Computed values

We ran AM05 on Mo2 W5 in I4/mmm and found that its calculated electronic band gap is 0.00 eV.
When Cd1 O6 Si2 Zn1 in R3 is calculated with PBE, the calculated electronic band gap is 3.06 eV.
We ran HSE06@PBE on a sheet of ZrPtS2Se2 (+1.5% uniaxial strain in its plane, at right angles to a shortest lattice vector) and found that its calculated electronic band gap is 1.21 eV.
We ran LDA on Cd3 O6 Sc2 in R3m and found that its calculated electronic band gap is 0.99 eV.
We ran PBE on La2O2Se in P-3m1 (-3% biaxial strain in the (0001) plane, other dimensions held) and found that its calculated electronic band gap is 2.42 eV.
When cubic perovskite cesium calcium chloride in Pm$\bar{3}$m is calculated with HSE06, the calculated electronic band gap is 7.12 eV.
When ordered Sc$_{0.5}$In$_{0.5}$N in R$\bar{3}$m (+0.8% biaxial strain parallel to (0001)) is calculated with HSE03, the calculated electronic band gap is 2.96 eV.
We ran PBEsol on ordered Hf$_{0.75}$Zr$_{0.25}$Se$_{2}$ in P$\bar{4}$2m and found that its calculated electronic band gap is 0.32 eV.
When W4Nb3 in C2/m is calculated with PBEsol, the calculated electronic band gap is 0.00 eV.
When ordered Ga$_{0.5}$Al$_{0.5}$As in Cm (-0.8% biaxial strain parallel to (100)) is calculated with HSE06@PBE, the calculated electronic band gap is 1.72 eV.
We ran PBE on cubic cesium germanium bromide in Pm$\bar{3}$m and found that its calculated electronic band gap is 0.78 eV.
Experiment gives unstrained FeGe2 (I4/mcm) a band gap of 0 eV (metallic, no gap). When iron digermanide in Fmmm (+2% biaxial strain parallel to (110), zero out-of-plane strain) is calculated with PBEsol, the calculated electronic band gap is 0.00 eV.